Ir4Cu3 in R3 was studied in SevenNet-0 (machine-learned potential), where its E_form equals 0.16 eV per atom.
Within r²SCAN, BaRhZn2 in R-3m (remark: without LO-TO splitting) is found to have a highest Γ-point phonon frequency of 195 cm-1.
Within HSE06, CaRu2Al3 in P4/mmm, no. 123 is found to have a mean density of states in a window of roughly ±0.2 eV centred on E_F of 0.351 states/eV per atom, a Hill-averaged shear modulus G_H of 82.20 GPa, a modulus of elasticity (Hill average) of 198.5 GPa, a C11 of 260.2 GPa, a C12 of 69.04 GPa and a C13 of 60.31 GPa.
CaRhNiPb2 in I-4m2, no. 119 was studied in GGA-PBEsol, where its mean density of states in a window of roughly ±0.2 eV centred on E_F equals 0.609 states/eV per atom, its C11 equals 63.71 GPa, its C12 equals 70.39 GPa, its C13 equals 70.68 GPa, its C33 equals 94.58 GPa and its C44 equals 21.23 GPa.
Rh2PtInB in P4/mmm, no. 123 (with the lattice vectors of Rh2NiInB) was studied in OFR2 (remark: doubtful: the average over energy may be far from the value at the Fermi level itself, and can even change the other way), where its mean density of states in a window of roughly ±0.2 eV centred on E_F equals 0.202 states/eV per atom.
Within TM, CaMgAg in I4mm, no. 107 is found to have a ⟨v_F⟩ of 5.521 10⁵ m/s.
Within HSE06, ZrAuAl in F-43m, no. 216 is found to have a computed E_gap of 0.90 eV.
Within HSE06, Ba2BiTaO6 in C2/m is found to have a computed lowest direct bandgap of 3.599 eV. When Ba2BiTaO6 (R-3) is measured, the band gap is 3.2 eV (film, 40 nm, optical absorption).
Within LDA+SOC, dhcp Pd is found to have a lowest optical phonon frequency at Γ (imaginary shown as negative) of 60.77 cm-1.
Within r²SCAN, CoPdNi2 in R3m, no. 160 (-1.2% (0001) biaxial strain) is found to have a net spin moment of 0.93 Bohr magnetons per atom.
Within optB88-vdW, tetragonal SrHfO3 is found to have a computed E_gap of 4.12 eV. When SrHfO3 (cubic perovskite, Pm-3m) is measured, the band gap is 6.1 eV.
LiFeCl6 in P-1 was studied in r²SCAN, where its mean atomic volume equals 21.4 Å³ per atom.
HfTiMoPd in F-43m, no. 216 was studied in PET-OMat-S (machine-learned potential), where its lowest optical phonon frequency at Γ (imaginary shown as negative) equals 151.2 cm-1.
Within PET-OMat-S (machine-learned potential), Cs3Au2Br in Immm, no. 71 is found to have a bulk elastic modulus of 8 GPa.
Within PET-OMat-S+D3(BJ) (machine-learned potential), AlSBr in P3m1, no. 156 is found to have a mean atomic volume of 21.8 Å³ per atom.
AlCu in I41/amd, no. 141 was studied in GGA-PBEsol, where its resistivity ρ at 300 K equals 6.7 uOhm cm. In the lab, AlCu (C2/m) shows a resistivity of 8.7 μΩ cm (295 K).
MgMn4Sn in F-43m, no. 216 was studied in r²SCAN, where its computed E_gap equals 0.00 eV.
AgCuHgSnTe4 in I-4, no. 82 (P = 2 GPa) was studied in HSE06, where its computed lowest direct bandgap equals 0.414 eV.
Ta2CoAl3 in R-3m, no. 166 (P = 5 GPa) was studied in GGA-PBEsol, where its resistivity ρ at 300 K equals 33.2 uOhm cm.
LaCoNiAs2 in I-4m2, no. 119 (under uniaxial strain of -3% in the [001] direction) was studied in HSE06 (remark: doubtful; without LO-TO splitting), where its highest Γ-point phonon frequency equals 219 cm-1.
Within GGA-PBEsol, TiCo2Pt in P4/mmm (-2.25% biaxial strain in the (001) plane) (remark: doubtful: the cells may be in different spin or electronic states, so their differences needn't come from the stated change) is found to have a lowest optical phonon frequency at Γ (imaginary shown as negative) of 161.0 cm-1.
Within LDA, BaRuCoAs2 in I-4m2, no. 119 is found to have a computed E_gap of 0.00 eV.
Within r²SCAN, Mg2Pt4Pd2B in I4/mmm, no. 139 is found to have a resistivity ρ at 300 K of 13.8 uOhm cm.
Within r²SCAN, SrPtAuZn in R3m (remark: without LO-TO splitting) is found to have a highest Γ-point phonon frequency of 192 cm-1.
BeCdSi2P4 in I-4, no. 82 was studied in r²SCAN, where its electron band mass equals 0.35 mₑ.
Within r²SCAN+D3(BJ)-ATM, TiAgAl2 in Fm-3m, no. 225 is found to have a mean density of states in a window of roughly ±0.2 eV centred on E_F of 0.782 states/eV per atom and a ⟨v_F⟩ of 3.046 10⁵ m/s.
Ni3Zn in Pm-3m, no. 221 was studied in r²SCAN, where its computed E_gap equals 0.00 eV.
cubic Ti2C was studied in PET-MAD-S 1.6 (machine-learned potential), where its mean atomic volume equals 13.3 Å³ per atom.
Within LDA, Ca3HgZn2Te6 in P3m1, no. 156 is found to have a hole effective mass (harmonic mean over directions) of 0.201 mₑ.
NaLiH2Se2 in P1, no. 1 was studied in r²SCAN, where its mean atomic volume equals 21.0 Å³ per atom.
Within SevenNet-0 (machine-learned potential), Zr2TiNbN4 in I4/mmm, no. 139 is found to have a mean atomic volume of 11.4 Å³ per atom.
AlB2-type MgB2 in P6/mmm, no. 191 was studied in LDA, where its mean density of states in a window of roughly ±0.4 eV centred on E_F equals 0.226 states/eV per atom, its Hill-averaged shear modulus G_H equals 127.4 GPa, its modulus of elasticity (Hill average) equals 302.4 GPa, its C11 equals 447.1 GPa, its C12 equals 64.31 GPa and its C13 equals 49.37 GPa. Experiment gives MgB2 (P6/mmm) a shear modulus of 115.3 GPa (ceramic, resonant ultrasound spectroscopy) and a Young's modulus of 273.5 GPa (ceramic, resonant ultrasound spectroscopy).